Compound, Symmetry, System, Method, Remark, Top optical phonon [cm⁻¹], measured
B₄Fe₃Ni, "Imm2, orthorhombic", -, SevenNet-l3i5 (machine-learned potential), without LO-TO splitting, 762, -
iron palladium, "P6̄m2, hexagonal", -, MACE-MPA-0 (machine-learned potential), without LO-TO splitting, 227, -
RuSi₂, "Fm3̄m, cubic", -, DFT (PBEsol), without LO-TO splitting, 265, -
ordered In₀.₄Al₀.₆P, "Imm2, orthorhombic", +2% biaxial strain in the (100) plane, DFT (PBEsol), without LO-TO splitting, 421, -
ordered In₀.₅Ga₀.₅As, "P3m1, trigonal", -2% biaxial strain in the (10-10) plane, PET-OMat-S (machine-learned potential), without LO-TO splitting, 240, -
Ba₂O₆PbSn, "Fm3̄m, cubic", -, SevenNet-l3i5+D3(BJ) (machine-learned potential), without LO-TO splitting, 671, -
GaAl4Sb5, Cm, -, MACE-MPA-0 (machine-learned potential), without LO-TO splitting, 283, -
ordered Ge₀.₈₇₅Sn₀.₁₂₅, "P3m1, trigonal", "+3% biaxial strain in the (0001) plane, other dimensions held", SevenNet-l3i5 (machine-learned potential), without LO-TO splitting, 217, "Ge0.875Sn0.125 (alloy, diamond cubic, biaxially strained, Fd-3m): highest zone-centre phonon 291.1 cm⁻¹ (film, 300 K, Raman spectroscopy)"
β-copper(I) chloride, -, +1% uniaxial strain along [1-100], PET-OMat-S+D3(BJ) (machine-learned potential), without LO-TO splitting, 277, "unstrained CuCl (F-43m): highest zone-centre phonon 173 cm⁻¹ (single crystal, 80 K, Raman)"
Cs2SeBr6, Fm-3m, -, DFT (PBEsol), without LO-TO splitting, 218, -
B₃GaP₄, "P4̄3m, cubic", -, PET-OMat-S (machine-learned potential), without LO-TO splitting, 697, -
hexagonal sodium antimonide, -, +1.6% biaxial strain in the (0001) plane, DFT (PBEsol), without LO-TO splitting, 198, -
MoSTe, R3m, "+3% biaxial strain in the (0001) plane, other dimensions held", PBE+D3(BJ), without LO-TO splitting, 395, -
LaLu₂O₆Y, "P3̄m1, trigonal", -, DFT (PBE), without LO-TO splitting, 579, -
wurtzite indium nitride, -, -1.2% biaxial strain in the (0001) plane, GFN1-xTB (tight binding), without LO-TO splitting, 438, "InN (F-43m): highest zone-centre phonon 457 cm⁻¹ (film, Raman scattering)"
C15 LaNi2, Fd-3m, -3% biaxial strain in the (001) plane, DFT (PBE), without LO-TO splitting, 231, -